DFT results

compound  space group  case  functional  remark  result  experiment
InGa3N3As  P3m1  -  AM05  -  density of states within about 0.2 eV of the Fermi level 0.115 states/eV per atom  -
orthorhombic TaCrN2  Pmm2  -  PBEsol  -  density of states within about 0.2 eV of the Fermi level 0.454 states/eV per atom; mean Fermi velocity 2.613 10⁵ m/s  -
monoclinic PdNb2S3Se3  Cm  +0.8% uniaxial deformation along [010]  PBE+D3(BJ)  -  density of states within about 0.2 eV of the Fermi level 0.170 states/eV per atom; energy relative to the unstrained cell 0.503 meV/atom; uniaxial stress, positive in tension 1.262 GPa  -
CoPdSn4  P4/mmm  -  PBEsol  -  density of states within about 0.2 eV of the Fermi level 0.433 states/eV per atom  -
orthorhombic WSb2  Pnnm  -  PBEsol  -  density of states within about 0.2 eV of the Fermi level 0.791 states/eV per atom  -
cubic AuGaAl  F-43m  -  PBE  -  density of states within about 0.2 eV of the Fermi level 0.304 states/eV per atom; mean Fermi velocity 11.06 10⁵ m/s  -
orthorhombic Cd2SnCuO4  Pmm2  -  PBE  doubtful  density of states within about 0.2 eV of the Fermi level 0.229 states/eV per atom; spin polarisation near the Fermi level -58.95 %  -
In2Al3PSb4  R3m  on the lattice of In2Ga3PSb4  rSCAN  doubtful  density of states within about 0.2 eV of the Fermi level 0.019 states/eV per atom  -
WMo2  P-3m1  +2.4% uniaxial strain along [0001], other dimensions held  PBEsol  -  density of states within about 0.2 eV of the Fermi level 0.557 states/eV per atom; mean Fermi velocity 7.555 10⁵ m/s; energy relative to the unstrained cell 11.73 meV/atom; uniaxial stress, positive in tension 9.971 GPa  -
bcc Nb  -  under 12 GPa  WC  -  density of states within about 0.2 eV of the Fermi level 1.387 states/eV per atom; mean Fermi velocity 6.039 10⁵ m/s  -
orthorhombic TaHfWC3  Imm2  -  PBE  -  density of states within about 0.2 eV of the Fermi level 0.342 states/eV per atom; Drude plasma energy (mean over directions) 6.263 eV; resistivity times mean free path, ρλ (mean over directions) 9.147 10⁻¹⁶ Ω m²  -
TaC  P-62m  -  r2SCAN  -  density of states within about 0.2 eV of the Fermi level 0.551 states/eV per atom; shear modulus (Hill average) 68.44 GPa; Young's modulus (Hill average) 189.5 GPa; elastic constant C11 303.4 GPa; elastic constant C12 260.7 GPa; elastic constant C13 199.5 GPa  TaC (Fm-3m): shear modulus 216 GPa (room-temperature experiment of Brown et al. 1966), Young's modulus 560 GPa
trigonal Sn2S2SeTe  P3m1  -  LDA+SOC  -  density of states within about 0.2 eV of the Fermi level 0.243 states/eV per atom  -
monoclinic Fe3PdNi2  C2/m  -  LDA  -  density of states within about 0.2 eV of the Fermi level 0.974 states/eV per atom; spin polarisation near the Fermi level -37.66 %; largest spin moment on one atom 2.632 μB  -
hexagonal HgPb  P-6m2  -  LDA+SOC  -  density of states within about 0.2 eV of the Fermi level 0.378 states/eV per atom  -
monoclinic In2FeAlO6  C2/m  -  PBEsol  -  density of states within about 0.2 eV of the Fermi level 0.405 states/eV per atom; spin polarisation near the Fermi level -63.94 %  -
hexagonal PdGe  P6_3mc  keeping the PbGe lattice  rev-vdW-DF2  -  density of states within about 0.2 eV of the Fermi level 0.585 states/eV per atom  -
cubic FePtPd2  Fm-3m  -  PBEsol  -  density of states within about 0.2 eV of the Fermi level 0.839 states/eV per atom; mean Fermi velocity 2.967 10⁵ m/s; spin polarisation near the Fermi level -20.63 %; largest spin moment on one atom 3.215 μB  -
rhombohedral Pd5SiSn  R3m  under 12 GPa  PBEsol  -  density of states within about 0.2 eV of the Fermi level 0.365 states/eV per atom  -
trigonal Ga3AlN3Sb  P3m1  -  PBEsol  -  density of states within about 0.2 eV of the Fermi level 0.152 states/eV per atom  -
HgGeSe3  -  two-dimensional (2D) nanosheet  PBE  -  density of states within about 0.2 eV of the Fermi level 0.498 states/eV per atom  -
orthorhombic Ni3Ag3GaBi  Pmm2  under 10 GPa  TPSS  -  density of states within about 0.2 eV of the Fermi level 0.558 states/eV per atom  -
tetragonal Ta3V3N4  P4mm  -  PBEsol  -  density of states within about 0.2 eV of the Fermi level 0.463 states/eV per atom  -
tetragonal LaTiO2Te  P4/mmm  -  rSCAN  -  density of states within about 0.2 eV of the Fermi level 0.426 states/eV per atom  -
tetragonal CaMnBi2  I-4m2  +3% uniaxial deformation along [100]  PBE  doubtful  density of states within about 0.2 eV of the Fermi level 0.239 states/eV per atom  -
hexagonal YTe  P-6m2  biaxial ε_∥ = +2.25%, (0001) plane  SCAN  -  density of states within about 0.2 eV of the Fermi level 1.343 states/eV per atom; mean Fermi velocity 2.730 10⁵ m/s; energy relative to the unstrained cell 9.375 meV/atom; mean in-plane stress, positive in tension 2.297 GPa  -
tetragonal AgIn4  I4/mmm  keeping the CuIn4 lattice  r2SCAN  -  density of states within about 0.2 eV of the Fermi level 0.394 states/eV per atom  -
rhombohedral Hf2Ti2CrC5  R-3m  biaxial ε_∥ = +2%, (0001) plane  PBEsol  doubtful  density of states within about 0.2 eV of the Fermi level 0.314 states/eV per atom  -
rhombohedral KVS2  R3m  keeping the KVSe2 lattice  PBEsol  -  density of states within about 0.2 eV of the Fermi level 1.036 states/eV per atom; mean Fermi velocity 0.938 10⁵ m/s; spin polarisation near the Fermi level 100 %; largest spin moment on one atom 1.862 μB  -
InSn  P63/mmc  +1% biaxial strain in the (11-20) plane  r2SCAN  -  density of states within about 0.2 eV of the Fermi level 0.538 states/eV per atom; energy relative to the unstrained cell 0.760 meV/atom; mean in-plane stress, positive in tension 0.404 GPa  -
orthorhombic TaNb2C3  Immm  -  PBEsol  -  density of states within about 0.2 eV of the Fermi level 0.329 states/eV per atom  -
tetragonal TiNiSi4  P4/mmm  keeping the CoNiSi4 lattice  PBEsol  -  density of states within about 0.2 eV of the Fermi level 0.371 states/eV per atom; Drude plasma energy (mean over directions) 4.716 eV; Drude plasma energy (in the basal plane) 4.032 eV; Drude plasma energy (along c) 5.848 eV; resistivity times mean free path, ρλ (mean over directions) 13.55 10⁻¹⁶ Ω m²; resistivity times mean free path, ρλ (in the basal plane) 18.53 10⁻¹⁶ Ω m²  -